At the hybrid DFT (HSE06) level, P(Bi) in Bi2Se3O10 (space group C2/c) (1 in 4) shows a computed largest eigenvalue gap in the neighborhood of the Fermi level of 4.611 eV and a computed HOMO-LUMO gap of 4.611 eV.
According to DFT (PBEsol), Ge(Cu) in 3R-CuAlO2 (1 in 7) has a computed largest eigenvalue gap in the neighborhood of the Fermi level of 1.039 eV and a computed HOMO-LUMO gap of 0.000 eV.
According to hybrid DFT (HSE06), V(O)^{0} (next to 1 Ni and 2 Te) in NiTeO4 (space group Imma) (24-atom cell) (remark: not the ground state) has a computed largest eigenvalue gap in the neighborhood of the Fermi level of 2.691 eV, a computed HOMO-LUMO gap of 2.691 eV, a total spin moment per cell of 8 Bohr magnetons and a maximum local spin moment of 1.724 Bohr magnetons.
According to evGW@r²SCAN, S(O) (next to 1 Ge, 1 Hf and 1 Si) in HfGeSi2O8 (space group Cmm2) (1 in 16) has a computed largest eigenvalue gap in the neighborhood of the Fermi level of 5.684 eV and a computed HOMO-LUMO gap of 5.684 eV.
According to DFT (r2SCAN), Zn(Si) (site 4 of 5) in SiC (space group P3m1) (1 in 20) (remark: doubtful: the moment doesn't fit the electron count, so bands are partly filled on this k-mesh) has a computed largest eigenvalue gap in the neighborhood of the Fermi level of 1.158 eV and a computed HOMO-LUMO gap of 0.000 eV. When undoped SiC (4H, P63mc) is measured, the band gap is 3.3 eV.
According to DFT (r2SCAN), Mn(Al) in MgAl2O4 spinel (1 in 16) has a computed largest eigenvalue gap in the neighborhood of the Fermi level of 2.165 eV and a computed HOMO-LUMO gap of 0.916 eV.
At the r²SCAN+D3(BJ) level, P(S) (site 1 of 7) in Hf3ZrS7Se (space group P3m1) (1 in 28) (remark: doubtful: the moment doesn't fit the electron count, so bands are partly filled on this k-mesh) shows a computed largest eigenvalue gap in the neighborhood of the Fermi level of 0.756 eV and a computed HOMO-LUMO gap of 0.000 eV.
At the M05 level, Al(In)^{0} (site 1 of 2) in In2Ga2Al3N7 (space group Cm) (28-atom cell) shows a computed largest eigenvalue gap in the neighborhood of the Fermi level of 3.834 eV and a computed HOMO-LUMO gap of 3.834 eV.
At the hybrid DFT (HSE06) level, Ge(P) (site 3 of 3) in In3Al2P3Sb2 (space group Cm) (1 in 9) shows a computed largest eigenvalue gap in the neighborhood of the Fermi level of 0.973 eV and a computed HOMO-LUMO gap of 0.000 eV.
According to HISS, a sheet of HfTeSe4 has a computed largest eigenvalue gap in the neighborhood of the Fermi level of 1.599 eV and a computed HOMO-LUMO gap of 1.599 eV.
According to r²SCANh, Te(Si) (site 1 of 2) in SiO2 (space group C2/c) (1 in 12) has a computed largest eigenvalue gap in the neighborhood of the Fermi level of 5.109 eV and a computed HOMO-LUMO gap of 5.109 eV. When undoped SiO2 (phase not stated) is measured, the band gap is 8.95 eV.
According to SCAN+rVV10, a neutral Na vacancy in Na2CuAs (space group Cmcm) (32-atom cell) has a computed largest eigenvalue gap in the neighborhood of the Fermi level of 0.823 eV and a computed HOMO-LUMO gap of 0.000 eV.
According to hybrid DFT (HSE06), P substituting for O (site 2 of 2) in orthorhombic LaGaO3 (space group Pnma) (1 in 24) (remark: doubtful: the cell isn't fully relaxed) has a computed largest eigenvalue gap in the neighborhood of the Fermi level of 1.901 eV, a computed HOMO-LUMO gap of 1.560 eV, a total spin moment per cell of 1 Bohr magnetons and a maximum local spin moment of 0.409 Bohr magnetons. As measured, undoped LaGaO3 (Pnma) has a band gap of 4.4 eV.
At the B1WC level, Ga3PAs2 (space group P3m1) shows a computed largest eigenvalue gap in the neighborhood of the Fermi level of 1.710 eV and a computed HOMO-LUMO gap of 1.710 eV.
At the rMS-RPBEl level, Sn8GeSi7 (space group P-4) shows a computed largest eigenvalue gap in the neighborhood of the Fermi level of 0.325 eV and a computed HOMO-LUMO gap of 0.325 eV.
At the LDA+U level, Ca substituting for Mg in K2Mg2AsBi (space group P4mm) (1 in 8) shows a computed largest eigenvalue gap in the neighborhood of the Fermi level of 0.534 eV and a computed HOMO-LUMO gap of 0.534 eV.